Simulation summary

We ran DFT-PBEsol on the (10-10) surface of Y-Sc-Ga compound Y2ScGa6 [P6/mmm] (slab thickness = 19.0 Å) and found that its D(E) averaged from about 0.2 eV below to about 0.2 eV above E_F is 0.508 states/eV per atom.

When a neutral Be-on-Ta antisite in Be17Ta2 [R-3m] (38-atom cell, Ta-rich) is calculated with SCAN (remark: doubtful: it includes the strain energy of another functional's geometry), the defect formation energy is 2.47 eV.

We ran r²SCAN+SOC on a neutral germanium vacancy (next to 3 Si and 1 Sn) in SnGe3Si [Cm] (30-atom cell, chemical potentials of the pure elements) (remark: doubtful: it includes the strain energy of another functional's geometry) and found that its defect formation energy is 1.82 eV.

When a neutral Ca interstitial in Ca6ZrSe8 [Fm-3m] (30-atom cell, from the pure elements) is calculated with PET-OMat-S+D3(BJ) (machine-learned potential), the defect formation energy is -2.30 eV.

When a neutral zinc vacancy (site 1 of 2) in beryllium zinc telluride BeZnTe2 [Cm] (32 atoms/cell) is calculated with DFT-HSE06, the calculated largest E_g near the Fermi energy is 2.654 eV and the calculated E_LUMO − E_HOMO is 0.000 eV.

We ran mBJ on Pb4STe3 [P-1] (remark: doubtful) and found that its hole eff. mass (directional harmonic avg.) is 0.163 m_e.

When neutral interstitial phosphorus in stillwellite-type PbBPO5 (24 atoms/cell) is calculated with DD-r²SCANH, the calculated largest E_g near the Fermi energy is 3.782 eV, the calculated E_LUMO − E_HOMO is 3.782 eV, the total spin magnetic moment of the cell is 1 Bohr magnetons and the largest single-site spin moment (m_max) is 0.295 Bohr magnetons.

When Lu substituting for Ti (site 2 of 2) in D024 TiPt3 [P63/mmc] (1 in 8) is calculated with AM05 (remark: doubtful: it includes the strain energy of another functional's geometry), the substitution energy is -0.60 eV.

When the (010) surface of tantalum niobium molybdenum phosphide TaNbMoP3 [Amm2] (slab thickness = 4.9 Å) is calculated with DFT-r2SCAN (remark: doubtful: the cells may differ in a second way, such as a distortion that only some of them made, so their differences needn't come from the stated change), the D(E) averaged from about 0.2 eV below to about 0.2 eV above E_F is 0.667 states/eV per atom.

When Cu3AgSi2Se6 [P1] is calculated with DFT-r2SCAN, the formation energy from the elements is -0.33 eV/atom.

When the (001) surface of tungsten aluminum selenide W4AlSe8 [F-43m] (slab thickness = 5.1 Å) is calculated with HSE03 (remark: doubtful: it includes the strain energy of another functional's geometry), the surface energy is 0.33 J/m².

We ran vdW-DF on the (100) surface of In2Al3P2As3 [C2] (18.2 Å film) (remark: doubtful: it includes the strain energy of another functional's geometry) and found that its surface energy is 0.90 J/m².

When Hf2TeSH2Br2 [Pm] is calculated with r²SCAN+D3(BJ), the volume per atom is 19.5 Å³/atom.

When substitutional lead on the germanium site in GeSb4S7 [P21/m] (1/4 substitution) is calculated with revM06, the calculated largest E_g near the Fermi energy is 2.956 eV and the calculated E_LUMO − E_HOMO is 2.956 eV.

When a neutral Ag-on-Au antisite in HfAuAg [P4/nmm] (24-atom cell) is calculated with HSEsol, the D(E) averaged from about 0.4 eV below to about 0.4 eV above E_F is 0.342 states/eV per atom.

We ran mBEEF on KNaAl2Si2 [P4mm] and found that its calculated E_LUMO − E_HOMO is 0.000 eV.

When the lanthanum lead iodide La2PbI2 [P-3m1] is calculated with MS1, the calculated largest E_g near the Fermi energy is 0.301 eV and the calculated E_LUMO − E_HOMO is 0.301 eV.

When a neutral cobalt vacancy in Mn-Co-Zn compound MnCoZn2 [P4mm] (32-atom cell, chemical potentials of the pure elements) is calculated with DFT-r2SCAN, the defect formation energy is 0.96 eV.

When the (100) surface of La-Sc-Al compound LaSc2Al2 [P4/mbm] (slab thickness = 17.0 Å) is calculated with DFT-PBEsol, the D(E) averaged from about 0.2 eV below to about 0.2 eV above E_F is 1.095 states/eV per atom.

When substitutional phosphorus on the carbon site (site 2 of 2) in LiC2O2 [C2/m] (1/20 substitution) is calculated with DFT-r2SCAN, the total spin magnetic moment of the cell is 1 Bohr magnetons and the largest single-site spin moment (m_max) is 0.137 Bohr magnetons.

We ran BEEF-vdW on Ti3MoCo2SiGe2 [Pm] and found that its volume per atom is 14.3 Å³/atom.

We ran DFT-HSE06 on the (110) surface of TaPd2Cu [P4/mmm] (4.0 Å film) and found that its calculated band gap is 0.00 eV.

When W2VMoS2Te5Se [P1] is calculated with r²SCAN+D3(BJ), the D(E) averaged from about 0.4 eV below to about 0.4 eV above E_F is 0.392 states/eV per atom and the formation energy referenced to the Cm phases of W2Mo2S2Te5Se and W2V2S2Te5Se is 5.300 meV atom⁻¹.

When a 2D slab of RhSeI [P21/m] (2 ML) is calculated with DFT (LDA), the electron affinity is 4.46 eV.

When the (010) surface of thallium iron bromide TlFeBr3 [Pnma] (slab thickness = 3.8 Å) is calculated with DFT-PBEsol, the largest single-site spin moment (m_max) is 3.337 Bohr magnetons.

We ran HSEsol on the (11-20) surface of barium lanthanum nickel arsenide BaLaNi2As2 [P-3m1] (slab thickness = 4.1 Å) and found that its work function Φ is 3.47 eV.

We ran DFT-r2SCAN on a neutral indium-on-tin antisite in Cu-In-Sn compound Cu4In3Sn [Pmm2] (32-atom cell, chemical potentials of the pure elements) and found that its defect formation energy is -0.15 eV.

When AgSe2O5 [P-1] is calculated with HSE06+D3(BJ), the calculated largest E_g near the Fermi energy is 2.546 eV and the calculated E_LUMO − E_HOMO is 0.000 eV.

We ran MGGAC on the (101) surface of Ta-Mo compound Ta5Mo4 [I4/mmm] (slab thickness = 12.1 Å) and found that its work function Φ is 3.87 eV.

We ran GAM on rhombohedral perovskite BaCeO3 (remark: doubtful: it includes the strain energy of another functional's geometry) and found that its formation energy from the elements is -2.75 eV/atom. As measured, BaCeO3 (Pnma) has a formation enthalpy of -1690 kJ/mol (298.15 K, solution calorimetry in HCl + KI).

When the (100) surface of sodium thallium niobium oxide Na2TlNbO4 [I-42m] (slab thickness = 8.8 Å) is calculated with DFT-HSE06, the electron affinity is 3.26 eV.

When the (001) surface of TiSbTe [Immm] (slab thickness = 12.9 Å) is calculated with DFT-PBEsol, the calculated band gap is 0.00 eV.